Computed values

With SevenNet-l3i5 (machine-learned potential), we obtain for YScIn2AlN5 (Imm2, orthorhombic) a volume of 12 Å³ per atom.
With PBE, we obtain for the (001) surface plane of low cristobalite (silica) (5.2 Å slab) an EA of 4.1 eV. In the lab, SiO2 (amorphous) shows an electron affinity of 0.9 eV (300 K, approximate).
With PBEsol, we obtain for Ga3ScAl2N6 (10-10) (P31m, trigonal) (14.5 Å slab) a γ_surf of 2.1 J m⁻².
Calculations on a neutral Zn-on-Sn antisite defect in SnZnSe2 (R3m, rhombohedral) (28-atom supercell, elemental reference states) with PET-OMAD-S+D3(BJ) (machine-learned potential) yield a ΔE_f of 0.4 eV.
With r2SCAN, we obtain for L12 LuGa3 an a-axis length of 4.170 Å. Experiment gives it a = 4.169 Å (diffraction).
Calculations on the (10-10) surface of delta′-NbN (P63/mmc) (7.7 Å film) with PBE yield an electronic density of states near the Fermi level (within about 0.2 eV) of 0.465 states/eV per atom.
With PBEsol, we obtain for the neutral C vacancy (site 2 of 2) in 4H-silicon carbide (P63mc, hexagonal) (supercell size: 72 atoms, chemical potential limit: Si-rich) (remark: doubtful) a ΔE_f of 4.0 eV.
With PBEsol, we obtain for the (11-20) surface of PbCdS2 (R-3m) (8.0 Å film) a valence band maximum below the vacuum level of 4.9 eV.
Calculations on In2Ga2AlP5 (Cm, monoclinic) with PET-OMat-S (machine-learned potential) yield a Debye temperature derived from elastic moduli of 368.4 K.
With PBEsol, we obtain for YNbO4 (P21) a bulk modulus B_0 of 147 GPa.
Calculations on a neutral In-on-Al antisite (site 1 of 2) in InAl2N3 (Cmc21) (24-atom cell) with HSE06@PBE yield a theoretical widest DOS gap near the Fermi level E_F of 2.645 eV and a theoretical highest occupied to lowest unoccupied eigenvalue gap of 2.645 eV.
With r2SCAN, we obtain for a neutral O vacancy in ZnAl2O4 spinel (Fd-3m) (28-atom cell, from the pure elements) a ΔE_f of 6.4 eV.
Calculations on Y2BiO2 (100) (I4/mmm, tetragonal) (7.8 Å slab) with PBE yield a γ_surf of 0.9 J m⁻².
With LDA, we obtain for a sheet of GeCrTe3 (R-3) (1 layer) an EA of 4.9 eV.
Calculations on hafnium silicate (110) (F-43m, cubic) (5.8 Å slab) with PBE (remark: doubtful: it includes the strain energy of another functional's geometry) yield a γ_surf of 1.5 J m⁻².
Calculations on NiPt (10-10) (R-3m, rhombohedral) (6.3 Å slab) with PBE yield a γ_surf of 1.9 J m⁻².
Calculations on In2AlPAs2 (010) (Imm2, orthorhombic) (18.7 Å slab) with PBEsol yield a γ_surf of 0.6 J m⁻².
With r2SCAN, we obtain for Pd3Cu (I4/mmm, tetragonal) (remark: doubtful) an electronic density of states near the Fermi level (within about 0.4 eV) of 0.969 states/eV per atom.
Calculations on Ni3IrGe2Si2 (100) (I4mm, tetragonal) (4.6 Å slab) with PBE yield an electron work function of 4.8 eV.
Calculations on TaNb2Ru9 (P-3m1) with PBE yield an electronic density of states near the Fermi level (within about 0.4 eV) of 1.098 states/eV per atom.
Calculations on a sheet of AlBN2 with rVV10 yield a valence band maximum below the vacuum level of 5.3 eV.
With MACE-MPA-0 (machine-learned potential), we obtain for the neutral Mo vacancy (next to 3 S and 3 Te) in Mo2S3Te (P3m1, trigonal) (24-atom supercell, elemental reference states) (remark: doubtful: it includes the strain energy of another functional's geometry) a ΔE_f of 2.9 eV.
Calculations on the neutral Ba vacancy in Ba3Sr (P63/mmc, hexagonal) (supercell size: 24 atoms, chemical potential limit: Sr-rich) with PBEsol yield a ΔE_f of 1.2 eV.
With r2SCAN, we obtain for Ba (Fm-3m) an a-axis length of 6.451 Å, a mass density of 3.397 g/cm^3, an average nearest-neighbor distance of 4.562 Å and a smallest interatomic separation of 4.562 Å. Measurements on Ba (bcc, Im-3m) find a density of 3.6 g/cm³.